Within SevenNet-0 (machine-learned potential), Na2TeO4 (space group I4/mmm) is found to have an elastic stiffness constant C44 of 22.14 GPa, a ν_VRH of 0.283, an isotropic aggregate V_P of 5.683 km s⁻¹, a transverse sound velocity v_t of the polycrystalline aggregate of 3.127 km s⁻¹ and a θ_D from the mean sound velocity of 436.2 K.
Within HSE06+D3, ordered Sc2Se1.5Te1.5 (space group No. 166) (under biaxial strain of +0.75% in the (0001) plane) is found to have a strain perpendicular to the (0001) plane of -0.396 %.
PdS2 (space group Pnnm) (+3.6% biaxial strain in the (100) plane) was studied in HSEsol, where its calculated bandgap energy equals 0.0 eV. In experiments on unstrained PdS2 (Pbca), the band gap is 0.8 eV (powder, upper end of quoted experimental range 0.7-0.8 eV).
Within PET-OMat-S (machine-learned potential), GaRh5As (space group No. 123) is found to have an elastic stiffness constant C44 of 91.92 GPa, a ν_VRH of 0.331, an isotropic aggregate V_P of 5.301 km s⁻¹, a transverse sound velocity v_t of the polycrystalline aggregate of 2.663 km s⁻¹ and a θ_D from the mean sound velocity of 361.1 K.
In3Al3P2As4 (space group P3m1) (-1.5% biaxial strain in the (0001) plane) was studied in r2SCAN, where its average volume per atom equals 24 Å³ per atom.
Co5Ge3 (space group No. 65) (+2.4% (010) biaxial strain, out-of-plane dimension fixed) was studied in PBEsol, where its magnetization M equals 0.1 μB/atom.
Within rMGGAC, 2H-NbS2 (space group P63/mmc) is found to have a calculated bandgap energy of 0.0 eV. Experiment gives it a band gap of 0 eV (2H, a metal, no gap).
V2Zr (space group No. 191) was studied in r2SCAN (remark: doubtful: the cell is unstable against strain in DFT), where its elastic stiffness constant C11 equals 132.6 GPa, its elastic stiffness constant C12 equals 187.6 GPa, its elastic stiffness constant C13 equals 108.5 GPa, its elastic stiffness constant C33 equals 150.2 GPa and its elastic stiffness constant C44 equals 3.42 GPa.
SnTlSbBr6 (space group No. 149) (fixed TlGeSbBr6 cell) was studied in r2SCAN, where its calculated bandgap energy equals 1.9 eV.
Sc2CoAs (space group Amm2) (-2.4% biaxial strain in the (010) plane) was studied in r2SCAN, where its longest center-to-vertex distance in the As coordination polyhedron equals 2.778 Å and its strain perpendicular to the (010) plane equals 2.714 %.
Within r2SCAN, Ruddlesden-Popper Sr2SnO4 (space group I4/mmm) (at 1.5 GPa) is found to have a hole effective mass (harmonic mean over directions) of 1.375 m₀.
ordered Cd0.4Zn0.6Te (space group No. 119) was studied in HSE06, where its calculated minimum direct band gap equals 1.844 eV. In the lab, Cd0.4Zn0.6Te (alloy, zincblende, F-43m) shows an optical gap of 1.7 eV (film, direct, thermally evaporated, annealed at 400 C in Ar, UV-VIS-NIR spectroscopy).
Within PBEsol, CoSc2Lu4O12 (space group No. 1) is found to have a magnetization M of 0.2 μB/atom.
Within revM06, GaTlF6 (space group No. 148) (under biaxial strain of -1.5% in the (0001) plane) is found to have a calculated minimum direct band gap of 7.325 eV.
CrNi6Al (space group P4/mmm) was studied in MS0 (remark: doubtful), where its heat of formation equals -0.2 eV per atom.
Within LDA, Al3Ni2Ru4Ti3 (space group No. 156) (remark: doubtful: it includes the strain energy of another functional's geometry) is found to have a heat of formation of -0.7 eV per atom.